optB88-vdW gives SnSSe (I212121) (remark: doubtful: it relaxed to a cell whose proportions differ from the given one's by over 8%) an orientationally averaged effective hole mass (harmonic average) of 0.475 m₀.

r2SCAN+SOC gives CaGe2S3 (P-3m1) an orientationally averaged effective hole mass (harmonic average) of 0.206 m₀.

PBEsol+D3 gives Zn3STe2 (P3m1) (-0.5% uniaxial strain parallel to [1-100]) an orientationally averaged effective hole mass (harmonic average) of 0.259 m₀.

r²SCAN predicts that Hf4O4TeS3 (I4mm) has an orientationally averaged effective hole mass (harmonic average) of 0.493 m₀ and a median photon energy hν for optical transitions of 5.876 eV.

LDA gives C10H8Cl2F2N2Pt (P-1) (at 1.5 GPa) (remark: doubtful) an orientationally averaged effective hole mass (harmonic average) of 6.258 m₀.

mBJ gives thallium manganese fluoride (Pm-3m) (-1% uniaxial strain parallel to [001]) (remark: doubtful) an orientationally averaged effective hole mass (harmonic average) of 4.839 m₀.

r²SCAN gives PbHg2STe2 (Imm2) an orientationally averaged effective hole mass (harmonic average) of 0.708 m₀.

GGA-PBEsol gives Tl2Al2Se3S (Pm) an orientationally averaged effective hole mass (harmonic average) of 0.864 m₀ and a median photon energy hν for optical transitions of 4.714 eV.

rev-vdW-DF2 gives As4SO7 (P-1) (on the lattice of P4SO7) (remark: doubtful) an orientationally averaged effective hole mass (harmonic average) of 1.440 m₀.

r2SCAN+rVV10 predicts that CF4 (Cmc21) (at 2 GPa) (remark: doubtful) has an orientationally averaged effective hole mass (harmonic average) of 6.611 m₀.

r2SCAN+D3(BJ) predicts that Mg2CdSn3O6 (Cm) (+2.25% shear strain between [100] and [010]) (remark: doubtful) has an orientationally averaged effective hole mass (harmonic average) of 0.845 m₀.

r²SCAN predicts that Ca8Te3SeCl8 (C2/m) has an orientationally averaged effective hole mass (harmonic average) of 0.750 m₀.

SCAN predicts that wurtzite gallium phosphide ([1-100]–[11-20] shear strain: +1.12%) has an orientationally averaged effective hole mass (harmonic average) of 0.283 m₀, a strain-induced change in total energy of 0.433 meV per atom and a τ of 0.638 GPa. In the lab, unstrained GaP (F-43m) shows a hole mass of 0.67 m_e (300 K).

r2SCAN+rVV10 gives Ca2Au2STeF2 (P4mm) an orientationally averaged effective hole mass (harmonic average) of 0.736 m₀.

GGA-PBEsol predicts that cesium silver bismuth bromide (Fm-3m) (under biaxial strain of +2.4% in the (001) plane, other dimensions fixed) has an orientationally averaged effective hole mass (harmonic average) of 0.351 m₀, a strain-induced change in total energy of 6.717 meV per atom and a mean in-plane normal stress in the tension-positive convention of 1.213 GPa.

MS2 predicts that PtZnC4N4 (P4_2/mcm) (pressurized to 3 GPa) has an orientationally averaged effective hole mass (harmonic average) of 7.706 m₀.

GFN1-xTB (tight binding) predicts that WSSe (P3m1) (+1.5% biaxial strain in the (0001) plane, other dimensions held) (remark: doubtful: it relaxed to a cell whose proportions differ from the given one's by over 8%) has an orientationally averaged effective hole mass (harmonic average) of 0.748 m₀, a strain-induced change in total energy of 5.562 meV per atom and a mean in-plane normal stress in the tension-positive convention of 3.241 GPa.

r2SCAN+D3(BJ) predicts that Ag2ZrCl6 (R-3) (remark: doubtful) has an orientationally averaged effective hole mass (harmonic average) of 2.213 m₀.

r2SCAN+D3(BJ) predicts that C4H20B4Cl2N2O6 (P-1) (+0.8% uniaxial strain along [010]) (remark: doubtful) has an orientationally averaged effective hole mass (harmonic average) of 7.271 m₀.

rSCAN gives magnesium acetylide (P4_2/mnm) ((110) plane strained biaxially by -0.75%) (remark: doubtful) an orientationally averaged effective hole mass (harmonic average) of 1.420 m₀.

N12 predicts that C8H8N18O8 (P-1) (+2% biaxial strain in the (001) plane, other dimensions held) (remark: doubtful: the result may have an error that comes from the set-up or the analysis) has an orientationally averaged effective hole mass (harmonic average) of 6.423 m₀.

TASK predicts that C12H12N2Te2 (P-1) (pressurized to 6 GPa) has an orientationally averaged effective hole mass (harmonic average) of 0.799 m₀.

GGA-PBEsol predicts that Ba3SnS4 (P4/mmm) has an orientationally averaged effective hole mass (harmonic average) of 0.215 m₀.

LDA gives Sr3AsClBr2 (P4/mmm) an orientationally averaged effective hole mass (harmonic average) of 0.357 m₀.

HLE16 predicts that LuBiH2O2S2 (Pm) (using the YLuH2O2S2 cell parameters) (remark: doubtful) has an orientationally averaged effective hole mass (harmonic average) of 0.369 m₀.

GGA-PBEsol gives KLaZrSnO6 (I-4) (+1% biaxial strain in the (110) plane) an orientationally averaged effective hole mass (harmonic average) of 1.666 m₀, a strain-induced change in total energy of 2.569 meV per atom and a mean in-plane normal stress in the tension-positive convention of 3.230 GPa.

PBEsol+D3(BJ) gives C4Te6 (P2_1/c) (remark: doubtful) an orientationally averaged effective hole mass (harmonic average) of 1.139 m₀.

GGA-PBEsol gives orthorhombic yttrium chromite (uniaxial [100] strain of +1.6%, laterally clamped) (remark: not the ground state) an orientationally averaged effective hole mass (harmonic average) of 2.252 m₀, a maximum local spin moment of 2.736 μB, a strain-induced change in total energy of 2.621 meV per atom and a uniaxial normal stress (compression negative) of 5.298 GPa. In experiments on unstrained YCrO3 (orthorhombic perovskite, Pnma), the ordered moment is 2.45 μB (for Cr, 12 K, neutron powder diffraction).

GLLB-SC gives LiCN (Pnma) (remark: doubtful) an orientationally averaged effective hole mass (harmonic average) of 5.529 m₀.

HSE06 predicts that Cu2MnHfS4 (I-42m) (under biaxial strain of +2% in the (010) plane, other dimensions fixed) has an orientationally averaged effective hole mass (harmonic average) of 1.379 m₀, a maximum local spin moment of 4.493 μB, a strain-induced change in total energy of 7.389 meV per atom and a mean in-plane normal stress in the tension-positive convention of 2.727 GPa.

HSE06+D3 gives C6H6AlIO2 (P-1) (remark: doubtful) an orientationally averaged effective hole mass (harmonic average) of 3.899 m₀.

r²SCAN predicts that Ag2AlGaSe4 (I-4) (-0.8% biaxial strain in the (001) plane) has an orientationally averaged effective hole mass (harmonic average) of 0.379 m₀, a strain-induced change in total energy of 0.550 meV per atom and a mean in-plane normal stress in the tension-positive convention of -0.440 GPa.